Calculated properties

orthorhombic Ge5 Pb3 (space group Pmm2, no. 25); DFT-LDA; calculated band gap: 0.00 eV
tetragonal Hg1 K1 Li1 Se2 (space group I4̄m2, no. 119); MVS; calculated band gap: 1.89 eV
Heusler Co₂MnGa; PBEsol+DMFT; calculated band gap: 0.00 eV [measured: band gap = 0 eV (L2_1 full Heusler, metallic, no gap)]
hexagonal Al1 Ca1 Mg1 (space group P6̄2m, no. 189); DFT-LDA; calculated band gap: 0.00 eV
tetragonal C1 Ga2 O1 (space group I4̄2d, no. 122); vdW-DF3-opt1; calculated band gap: 1.51 eV
tetragonal ordered Rb₀.₅K₁.₅Se (space group P4̄m2, no. 115); DFT (PBEsol); calculated band gap: 1.93 eV
triclinic Ge1 Hf1 O7 Si1 Sn1 (space group P1, no. 1); hybrid DFT (HSE06); calculated band gap: 4.13 eV
rhombohedral ordered Mg₀.₂₅Zn₀.₇₅O (space group R3̄m, no. 166), P = 8 GPa; N12-SX; calculated band gap: 3.62 eV [measured: Mg0.25Zn0.75O (alloy, wurtzite, P63mc): band gap = 3.8 eV (film, 300 K, optical absorption)]
cubic As1 Pd1 Y1 (space group F4̄3m, no. 216); hybrid DFT (HSE06); calculated band gap: 0.82 eV
TiSnSe4 (space group P-3m1); r²SCAN+D3(BJ); calculated band gap: 0.18 eV
rhombohedral lithium zinc nitride (space group R3m, no. 160); DFT (r2SCAN); calculated band gap: 0.00 eV [measured: LiZnN (F-43m): band gap = 1.91 eV (at an unstated temperature)]
SiO2 (space group Pnma); hybrid DFT (HSE06); calculated band gap: 8.21 eV [measured: SiO2 (phase not stated): band gap = 9.0 eV (indirect)]
tetragonal Au1 Hf1 Pd2 (space group I4/mmm, no. 139); hybrid DFT (HSE06); calculated band gap: 0.00 eV
Ag2P (space group Fm-3m); DFT (PBEsol); calculated band gap: 0.00 eV
Al3PSb2 (space group I-4m2), at 3 GPa; LAK; calculated band gap: 1.42 eV
tetragonal Mo5 Nb1 W2 (space group I4/mmm, no. 139); hybrid DFT (HSE06); calculated band gap: 0.00 eV
PdF4 (space group Fdd2), +0.8% biaxial strain in the (001) plane; DFT (PBEsol); calculated band gap: 0.81 eV
monoclinic Br1 Cl1 I1 La1 (space group Pm, no. 6); rMGGAC; calculated band gap: 3.37 eV
YScInN3 (space group I4mm), -0.8% biaxial strain in the (001) plane; WC; calculated band gap: 0.60 eV
zinc aluminate spinel (space group Fd3̄m, no. 227), -2.25% strain along [111], no Poisson relaxation; hybrid DFT (HSE06); calculated band gap: 6.05 eV
tetragonal Hf1 O4 V2 (space group I4₁/amd, no. 141); HSE03; calculated band gap: 2.89 eV
tetragonal ordered Hf₀.₇₅Zr₀.₂₅O₂ (space group P4̄m2, no. 115), biaxially strained by -2.25% in the (100) plane, cell otherwise fixed; hybrid DFT (HSE06); calculated band gap: 6.01 eV
triclinic lithium cadmium borate (space group P1̄, no. 2); hybrid DFT (HSE06); calculated band gap: 4.28 eV
tetragonal Ir1 Ni1 (space group P4/mmm, no. 123), same cell size and shape as IrRh; hybrid DFT (HSE06); calculated band gap: 0.00 eV